Simulation summary

Task: estimate the optB88-vdW result for InV₂ in I4/mmm.
Answer: density of states within about 0.2 eV of the Fermi energy 0.740 states/eV per atom and avg. Fermi velocity vF 3.358 10⁵ m/s

Task: estimate the N12 result for AlIn₂P₂As in P3m1 (under biaxial strain of +1% in the (0001) plane, other dimensions fixed).
Answer: theoretical minimum direct band gap 1.172 eV

Q: What does r2SCAN give for PdNiSn4 in P4/mmm (at 6 GPa)?
A: The mean atomic volume is 20 Å³ per atom.

Task: estimate the r2SCAN result for ordered Cs₀.₅K₀.₅BeBr₃ in Cm (under biaxial strain of +1.5% in the (100) plane, other dimensions fixed) (remark: without LO-TO splitting).
Answer: highest optical phonon frequency at Γ 537 1/cm

Q: What does PBEsol give for Al₃PAs₂ in P3m1?
A: The theoretical energy band gap is 1.3 eV.

Q: What does r2SCAN give for GaAlCdSe₃Te in P1?
A: The frequency of the lowest Γ-point optical mode (negative values denote imaginary frequencies) is 58.51 1/cm, the orientationally averaged electronic relative permittivity εr,∞ is 6.420 and the static refractive index n(0) averaged over directions is 2.534.

Task: estimate the PBEsol result for hexagonal magnesium boron nitride ((0001) biaxial strain, ε = -1%).
Answer: mean atomic volume 12 Å³ per atom
Measurements on unstrained Mg3BN3 (P63/mmc) find a volume of 12.46 Å³/atom (diffraction).

Task: estimate the HSE06 result for ordered GaTe₀.₅S₀.₅ in R3m (remark: without LO-TO splitting).
Answer: highest optical phonon frequency at Γ 214 1/cm

Task: estimate the PET-OMAD-S+D3(BJ) (machine-learned potential) result for Rh4As4Se3S in R3.
Answer: transverse acoustic velocity vT in polycrystalline form 3.182 km/s and Debye temperature from elastic constants 414.3 K

Task: estimate the B3LYP+SOC result for CdAg₂SiSe₄ in I-42m (under uniaxial strain of -0.5% in the [001] direction) (remark: without LO-TO splitting).
Answer: highest optical phonon frequency at Γ 392 1/cm

Q: What does r2SCAN give for Ta₂HfN in P4/nmm (4 GPa)?
A: The volumetric change is -1.706 %.

Q: What does r2SCAN give for GaW₄C₂As in P-6m2?
A: The ρ_calc is 14.03 g/cc, the average nearest-neighbor distance is 2.273 Å, the unit-cell parameter a is 3.146 Å, the lattice parameter c is 12.48 Å and the mean bond length between the W site and its 3 nearest neighbours is 2.129 Å.

Q: What does PET-OMat-S (machine-learned potential) give for nickel monosilicide in P4/nmm (in the PdSi lattice)?
A: The frequency of the lowest Γ-point optical mode (negative values denote imaginary frequencies) is 111.2 1/cm.

Task: estimate the HSEsol result for Ti2PtSi2 in Immm.
Answer: mean atomic volume 15 Å³ per atom

Q: What does PET-OMat-S (machine-learned potential) give for NbWMo3 in Cmcm?
A: The mean atomic volume is 16 Å³ per atom.

Q: What does PBEsol give for Al₄RhIr in C2/m (remark: without LO-TO splitting)?
A: The highest optical phonon frequency at Γ is 437 1/cm.

Task: estimate the PBEsol result for Cu₂AuAgSr₂Si₄ in C222.
Answer: mean Ag–neighbor distance (4 nearest neighbors) 2.516 Å

Task: estimate the HSE06 result for Sn₃Co₂Mn in Cmmm ((100) biaxial strain, ε = -1%) (remark: doubtful: it relaxed to a cell whose proportions differ from the given one's by over 8%).
Answer: theoretical energy band gap 0.0 eV

Q: What does RS-DDH give for aluminum monoxycarbide in P-4m2 ((001) biaxial strain, ε = +1%)?
A: The theoretical energy band gap is 2.4 eV.

Q: What does r2SCAN give for V₂WC₂ in R-3m?
A: The density of states within about 0.2 eV of the Fermi energy is 0.710 states/eV per atom.

Task: estimate the r2SCAN result for ordered Ba₀.₅Sr₀.₅O₂ in Cmmm (remark: doubtful: the cell and its end members may not have kept one structure).
Answer: alloy formation enthalpy from the I4/mmm parent compounds BaO₂ and SrO₂ 33.21 meV atom⁻¹

Q: What does optPBE-vdW give for ordered PtS₀.₅Se₀.₅Te in Cm?
A: The density of states within about 0.4 eV of the Fermi energy is 0.337 states/eV per atom.

Task: estimate the r2SCAN result for AlBAs₂ in P-4m2 (under biaxial strain of -3% in the (100) plane, other dimensions fixed).
Answer: theoretical energy band gap 0.4 eV

Q: What does AM05 give for Ca2PdAu in Fm-3m?
A: The mean atomic volume is 22 Å³ per atom.

Task: estimate the DD-r2SCANH result for beta-Al2TiO5 in Cmcm (-0.75% biaxial strain in the (100) plane).
Answer: theoretical minimum direct band gap 6.164 eV

Task: estimate the Stillinger-Weber (force field) result for Zn₄Hg₂S₃Se₃ in P3m1.
Answer: shear modulus (VRH average) 28.12 GPa, Hill-averaged Young's modulus 74.78 GPa, elastic stiffness c11 112.0 GPa, elastic stiffness c12 54.19 GPa, elastic stiffness c13 51.86 GPa and elastic stiffness c33 119.5 GPa

Task: estimate the LDA result for RbKNaBi in F-43m.
Answer: shear modulus (VRH average) 9.76 GPa, Hill-averaged Young's modulus 24.94 GPa, elastic stiffness c11 28.98 GPa, elastic stiffness c12 13.49 GPa and elastic stiffness c44 11.39 GPa

Q: What does PET-MAD-S 1.6+D3(BJ) (machine-learned potential) give for SrBaSi in F-43m?
A: The formation energy is -0.4 eV per atom.

Task: estimate the MACE-MPA-0 (machine-learned potential) result for CuAu2AsSe4 in I-42m.
Answer: formation energy 0.0 eV per atom

Task: estimate the MACE-MPA-0 (machine-learned potential) result for A15 AuTa₃ ((001) biaxial strain, ε = -0.5%).
Answer: strain energy 0.835 meV atom⁻¹ and average in-plane stress (tensile positive) -1.550 GPa

Task: estimate the r2SCAN result for Ga₂Ni₂La in I4/mmm.
Answer: mean atomic volume 18 Å³ per atom

Task: estimate the PBEsol result for Mg2SbN in R-3m.
Answer: mean atomic volume 17 Å³ per atom